compound, symmetry, case, method, remark, result, experiment
Sc2In3GaN6, "P4mm, tetragonal", -2.4% uniaxial strain along [001], PBE, -, volume 12.0 Å³/atom, -
GeCSi10, Cm, +3.38% shear strain between [010] and [001], r²SCANh, -, calculated smallest direct gap 0.511 eV, -
Fe6TeSe5, "R3, rhombohedral", -, r²SCAN, -, largest spin moment on one atom 3.209 μB, -
Be2Zn3S4Se, "R3m, rhombohedral", +2.4% uniaxial strain along [11-20], PET-MAD-S 1.6 (machine-learned potential), -, volume 18.3 Å³/atom, -
rock-salt LaAs, -, "+1.5% uniaxial strain along [110], other dimensions held", optB88-vdW, -, "energy relative to the unstrained cell 2.496 meV/atom; uniaxial stress, positive in tension 1.764 GPa", -
B2NP, "R3m, rhombohedral", -0.8% biaxial strain in the (11-20) plane, PBEsol, -, lowest optical phonon at the zone centre (negative if imaginary) 285.9 cm⁻¹, -
Sn2Ge5Se7, C2/m, -1% uniaxial strain along [001], SevenNet-l3i5 (machine-learned potential), -, volume 24.3 Å³/atom, -
WTiSi2, "Pmm2, orthorhombic", "+2% biaxial strain in the (001) plane, other dimensions held", r²SCAN, -, "density of states within about 0.2 eV of the Fermi level 0.372 states/eV per atom; mean Fermi velocity 6.484 10⁵ m/s; energy relative to the unstrained cell 15.26 meV/atom; mean in-plane stress, positive in tension 8.199 GPa", -
SnWO5, "Pm, monoclinic", +5.4% shear strain between [100] and [010], PBE, -, shear stress 2.803 GPa, -
WMoTe4, -, "sheet, +3% uniaxial strain along a shortest lattice vector", PBE, -, "uniaxial stress, positive in tension 2.142 N/m", -
TiPtNi2Si4, "Pm, monoclinic", -, PBEsol, -, density of states within about 0.2 eV of the Fermi level 0.447 states/eV per atom, -
CuAu-ordered Ga2AsSb, -, +0.5% uniaxial strain along [001], PBE, -, volume 26.9 Å³/atom, -
ZrHf2O6, C222, -, PBEsol, -, bulk modulus 72 GPa, -
RuWO5, "Pmma, orthorhombic", -, PBE, doubtful, density of states within about 0.4 eV of the Fermi level 0.219 states/eV per atom, -
Ba2SnTiO6, "Pmm2, orthorhombic", -, SevenNet-l3i5 (machine-learned potential), without LO-TO splitting, highest zone-center phonon frequency 653 cm-1, -
Bi8Te9, "R-3m, rhombohedral", -, PBE+D3(BJ), -, lattice constant a 4.411 Å; lattice constant c 102.1 Å; density 8.167 g/cm³; mean distance to the nearest neighbour 3.101 Å; shortest distance from Bi to its first shell of neighbours 3.053 Å; longest distance from Bi to its first shell of neighbours 3.250 Å, "a = 4.41, c = 103 Å"